r²SCAN run on Ge5Si2C [Cmm2] (remark: without LO-TO splitting) finished: top zone-centre optical mode = 581 cm-1
PBEsol run on InGa5P5Sb [P3m1], +2.4% biaxial strain in the (0001) plane (remark: without LO-TO splitting) finished: top zone-centre optical mode = 361 cm-1
r²SCAN run on InZnMg [F-43m], constrained to the MgAuIn lattice (remark: without LO-TO splitting) finished: top zone-centre optical mode = 193 cm-1
PBEsol run on CoTiSi [P63mc] (remark: without LO-TO splitting) finished: top zone-centre optical mode = 397 cm-1
PBEsol run on NiGe [P4/nmm], -3% biaxial strain in the (110) plane (remark: without LO-TO splitting) finished: top zone-centre optical mode = 335 cm-1
PET-OMAD-S (machine-learned potential) run on Pt2SeS [Fmmm], uniaxially strained by -1.5% along [100] (remark: without LO-TO splitting) finished: top zone-centre optical mode = 397 cm-1
PBEsol run on GaRu2Ge [Fm-3m] (remark: without LO-TO splitting) finished: top zone-centre optical mode = 222 cm-1
HSE06 run on MgCsSbBr6 [P312] (remark: without LO-TO splitting) finished: top zone-centre optical mode = 243 cm-1
r²SCAN run on RhCaCl6 [R-3m] (remark: without LO-TO splitting) finished: top zone-centre optical mode = 328 cm-1
r²SCAN run on Ga3In2P4Sb [R3m], under biaxial strain of +1.6% in the (0001) plane (remark: without LO-TO splitting) finished: top zone-centre optical mode = 361 cm-1
r²SCAN run on PtRuTiHfSb2 [Cc], uniaxially strained by +0.8% along [010] (remark: without LO-TO splitting) finished: top zone-centre optical mode = 253 cm-1
PBEsol run on In3Al2P5 [I-4m2], -1% biaxial strain in the (001) plane (remark: without LO-TO splitting) finished: top zone-centre optical mode = 430 cm-1
SevenNet-0 (machine-learned potential) run on WTi2 [I4/mmm], under biaxial strain of +1.5% in the (001) plane (remark: without LO-TO splitting) finished: top zone-centre optical mode = 251 cm-1
GFN1-xTB (tight binding) run on AgNb8 [I4/mmm] (remark: without LO-TO splitting) finished: top zone-centre optical mode = 206 cm-1
LDA run on Sn3S2Se4 [P-3m1], +4.5% biaxial strain in the (0001) plane, other dimensions held (remark: without LO-TO splitting) finished: top zone-centre optical mode = 280 cm-1
PBEsol run on LuYLi6Sb4 [C2/m] (remark: without LO-TO splitting) finished: top zone-centre optical mode = 416 cm-1
PBEsol run on MoPAs [Cmc21] (remark: without LO-TO splitting) finished: top zone-centre optical mode = 443 cm-1
PET-MAD-S 1.6+D3(BJ) (machine-learned potential) run on RhBr3 [C2/m] (remark: without LO-TO splitting) finished: top zone-centre optical mode = 246 cm-1
PBEsol run on Ag2O3 [Fdd2] (remark: without LO-TO splitting) finished: top zone-centre optical mode = 577 cm-1
PBEsol run on Zr4S7Te [R3m] (remark: without LO-TO splitting) finished: top zone-centre optical mode = 320 cm-1
SevenNet-0+D3(BJ) (machine-learned potential) run on BaCsBr3 [I4/mcm] (remark: without LO-TO splitting) finished: top zone-centre optical mode = 137 cm-1
PBEsol run on CdCaBaP2 [Cmc21] (remark: without LO-TO splitting) finished: top zone-centre optical mode = 272 cm-1
HSE06 run on InLuY2Mg2 [P-3m1], (0001) in-plane biaxial strain of +1.5%, no out-of-plane cell relaxation (remark: without LO-TO splitting) finished: top zone-centre optical mode = 240 cm-1
CAM-B3LYP run on LaVO4 [I41/a] (remark: without LO-TO splitting) finished: top zone-centre optical mode = 893 cm-1 [lab value: LaVO4 (P21/c): highest zone-centre phonon = 882 cm⁻¹ (single crystal, polarized Raman)]
r²SCAN run on β-BeO, uniaxially strained by -1% along [110] (remark: without LO-TO splitting) finished: top zone-centre optical mode = 999 cm-1 [lab value: unstrained BeO (bromellite, P63mc): highest zone-centre phonon = 1097 cm⁻¹ (Raman)]
PBEsol run on ZnPb2SSe2 [P3m1] (remark: without LO-TO splitting) finished: top zone-centre optical mode = 290 cm-1
PBEsol run on CaBa2O3 [C2/c], shear strain of +1.2% between the [001] and [010] directions (remark: without LO-TO splitting) finished: top zone-centre optical mode = 551 cm-1
r²SCAN run on InAl2Co4Mn [Pmmm] (remark: doubtful; without LO-TO splitting) finished: top zone-centre optical mode = 341 cm-1
r²SCAN run on Al2Ga5P3Sb4 [R3m], (0001) in-plane biaxial strain of +3%, no out-of-plane cell relaxation (remark: without LO-TO splitting) finished: top zone-centre optical mode = 423 cm-1
PBEsol run on SnAgPdBaGe [Imm2] (remark: without LO-TO splitting) finished: top zone-centre optical mode = 191 cm-1
r2SCAN+D3(BJ)-ATM run on ScKS2 [R-3m] (remark: without LO-TO splitting) finished: top zone-centre optical mode = 341 cm-1
PBEsol run on TiZnO3 [Cmc21], ε = +3% along [010], all other strain components zero (remark: without LO-TO splitting) finished: top zone-centre optical mode = 749 cm-1